{"compound": "CaGeSeO6", "space_group": "P312", "method": "MS0", "mean electron effective mass [m_e]": 0.55}
{"compound": "BaNb7O9", "space_group": "P4/mmm", "system": "niobium-site silver (site 3 of 3), 14.3% Ag doping", "method": "r2SCAN", "density of states within about 0.4 eV of the Fermi level [states/eV per atom]": 0.263}
{"compound": "YMn3Al2Ga2O12", "space_group": "C2/m", "method": "HSE06", "remark": "not the ground state", "net magnetic moment [μB/atom]": 0.6}
{"compound": "La2Ir4CuGa3", "space_group": "P-4m2", "system": "neutral copper interstitial, 30 atoms/cell", "method": "r²SCAN+SOC", "remark": "doubtful: the average over energy may be far from the value at the Fermi level itself, and can even change the other way", "density of states within about 0.4 eV of the Fermi level [states/eV per atom]": 0.413}
{"compound": "UMnO4", "space_group": "Imma", "system": "neutral manganese vacancy, 24 atoms/cell", "method": "PBE0", "net spin moment of the cell [μB]": 13, "largest spin moment on one atom [μB]": 4.073}
{"compound": "NiCl2", "space_group": "P6_3mc", "system": "atomically thin sheet, 2 layers thick", "method": "LDA", "remark": "doubtful", "mean electron effective mass [m_e]": 1.01}
{"compound": "Zr3In", "system": "(0001) film, about 10 Å thick", "method": "PBEsol", "density of states within about 0.2 eV of the Fermi level [states/eV per atom]": 1.553}
{"compound": "CaPtP", "space_group": "P63/mmc", "system": "(11-20) surface, 8.0 Å film", "method": "HSE06", "calculated band gap [eV]": 0.0}
{"compound": "In4GaTe3Se2", "space_group": "R-3m", "method": "PET-OMat-S (machine-learned potential)", "elastic constant C44 [GPa]": 13.85, "Poisson's ratio (Hill average)": 0.343, "longitudinal speed of sound in a polycrystal [km/s]": 3.132, "transverse speed of sound in a polycrystal [km/s]": 1.533, "elastic Debye temperature [K]": 168.5}
{"compound": "KCuH2", "space_group": "I-42d", "system": "neutral copper vacancy, 32 atoms/cell", "method": "r2SCAN", "mean outward shift of the defect site's first shell of neighbours [Å]": 0.092, "largest shift of a host atom [Å]": 0.565}
{"compound": "ZnGeN2", "space_group": "I-42d", "system": "neutral N vacancy, 32-atom cell", "method": "r2SCAN", "calculated widest gap near the Fermi level [eV]": 1.646, "calculated gap between filled and empty levels [eV]": 0.000, "observed": "undoped ZnGeN2 (beta-NaFeO2-type orthorhombic, Pna21): band gap = 3.4 eV (powder, UV-vis diffuse reflectance)"}
{"compound": "Cu2ZnSnS4", "space_group": "I-4", "system": "Mn substituting for Zn, 1 in 4", "method": "r2SCAN", "substitution energy [eV]": -0.3}